| Compound | Symmetry | Case | experimental value | Functional | Remark | Result |
|---|---|---|---|---|---|---|
| Np1 Si3 | P4/mmm, no. 123 | - | - | r²SCAN | - | computed bandgap energy 0.00 eV |
| Al1 Ba1 La1 O4 | I4mm, no. 107 | - | - | MS-PBEl | doubtful | hole conductivity effective mass (directional harmonic mean) 1.264 m_e |
| Cd1 Mg5 | P-62m, no. 189 | - | - | r²SCAN | - | volume per atom 21.7 A^3/atom |
| F4 Mn1 Tl2 | I4/mmm, no. 139 | - | - | LDA+U | - | computed bandgap energy 1.59 eV |
| Ta9Cu | Cmmm | - | - | PET-OMat-S (machine-learned potential) | - | modulus of rigidity (Hill average) 43.14 GPa; aggregate Young's modulus Y (VRH) 120.0 GPa; Poisson's ratio (Hill) 0.391; longitudinal sound velocity vl (polycrystalline) 3.897 km s⁻¹; transverse acoustic velocity vT in polycrystalline form 1.648 km s⁻¹; Debye temperature from elastic constants 212.9 K |
| C1 Ga1 Re2 | P6_3/mmc, no. 194 | under an applied pressure of 2.5 GPa | - | r²SCAN | - | length of lattice vector a 2.856 Å; lattice parameter c 14.00 Å; mass density 15.25 g/cc; average nearest-neighbour interatomic distance 2.280 Å; distance from gallium to the closest atom in its first coordination shell 2.698 Å; maximum first-shell Ga–neighbour separation r_max 2.856 Å |
| TiSi3O8 | P2/m | +1% biaxial strain in the (001) plane | - | optB86b-vdW | - | hole conductivity effective mass (directional harmonic mean) 1.530 m_e |
| Si1 Sn1 Ta4 V6 | P-3m1, no. 164 | - | - | PET-OMat-S (machine-learned potential) | - | c44 77.59 GPa; Poisson's ratio (Hill) 0.328; longitudinal sound velocity vl (polycrystalline) 5.118 km s⁻¹; transverse acoustic velocity vT in polycrystalline form 2.587 km s⁻¹; Debye temperature from elastic constants 346.4 K |
| orthorhombic-II HfO2 | - | -3% (001) biaxial strain | unstrained HfO2 (P21/c): volume 11.53 Å³/atom (diffraction) | SevenNet-0 (machine-learned potential) | - | volume per atom 9.7 A^3/atom |
| wurtzite BeO | P63mc | - | band gap 10.59 eV (wurtzite) | GGA-PBEsol | - | computed lowest direct band-gap energy E_dir 7.469 eV |
| Ni1 Pt1 | R-3m, no. 166 | - | Ni0.5Pt0.5 (alloy, Fm-3m): ordered moment 0.28 μB (for Ni, magnetic diffuse neutron scattering) | LDA+SOC | - | electronic density of states near the Fermi level (within about 0.2 eV) 1.643 states/eV per atom; maximum atom-resolved spin moment 0.683 μ_B; maximum on-site orbital magnetic moment (absolute value) 0.047 μ_B |
| Al1 Se2 | P-1, no. 2 | at the lattice parameters of AlS2 | - | HSE12s | - | computed lowest direct band-gap energy E_dir 2.271 eV |
| Nb3Pt4 | I4/mmm | - | - | MGGAC | - | electronic density of states near the Fermi level (within about 0.2 eV) 0.592 states/eV per atom |
| As1 Co1 Ni1 | F-43m, no. 216 | - | - | DFT-LDA | - | electronic density of states near the Fermi level (within about 0.2 eV) 0.795 states/eV per atom; ⟨vF⟩ 3.118 10⁵ m/s |
| C12H4I4O2S4 | P-1 | at 4 GPa | - | r2SCAN+rVV10 | without LO-TO splitting | highest Γ-point phonon frequency 3247 cm⁻¹ |
| Cd1 O7 Si2 Zr1 | C2, no. 5 | - | - | HSE | - | volume per atom 12.4 A^3/atom |